Simulation summary

Formula  Symmetry  Case  Method  Remark  Result  expt.
AgAlTiSe4  #82  on the lattice of AgAlSnSe4  HSE03  -  calculated min. direct gap 2.130 eV  -
MoRu2Al6  #69  -1% biaxial strain in the (001) plane  SevenNet-l3i5 (machine-learned potential)  -  mean atomic volume 14.3 Å³ per atom  -
SrRu2SiP  #107  -  DFT (PBEsol)  -  a-axis lattice constant 4.122 angstrom; cell parameter along the c axis 10.20 angstrom; density ρ 6.682 g/cc; mean nearest-neighbour distance 2.513 angstrom  -
InSbSTe2  #8  -  MS1  doubtful: it relaxed to a cell whose proportions differ from the given one's by over 8%  mean atomic volume 30.2 Å³ per atom  -
C6H8N2O3  C2/c  at 6 GPa  r2SCAN+rVV10  -  calculated min. direct gap 3.234 eV  -
Li2UO4  Cmmm  -  r2SCAN meta-GGA  -  mean atomic volume 12.8 Å³ per atom  Li2UO4 (Pnma): volume = 11.73 Å³/atom (diffraction)
FeGaIn  #47  spins alternating (010) planes  r2SCAN meta-GGA  -  magnetic moment per atom 0.00 μ_B/atom  -
Al3N2P  #36  on the lattice of Ga3N2P  GW (G0W0 from r2SCAN)  -  calculated min. direct gap 4.092 eV  -
PbSnO3  R-3c  at 6 GPa  r2SCAN meta-GGA  -  enthalpy relative to the Fd-3m phase -164.0 meV per atom  -
Na2BeGeP2  P3m1  -  MN12-SX  -  calculated band-gap energy 1.97 eV  -
Fe6CoAl  #123  -  EAM (force field)  without LO-TO splitting  highest-frequency Γ mode without LO–TO splitting 348 cm^-1  -
AuCoO2  P63/mmc  -2.25% uniaxial strain along [0001]  HSE06 hybrid DFT  -  calculated min. direct gap 2.210 eV; strain-induced change in total energy 7.685 meV per atom; axial stress under uniaxial loading (tensile positive) -10.11 GPa  -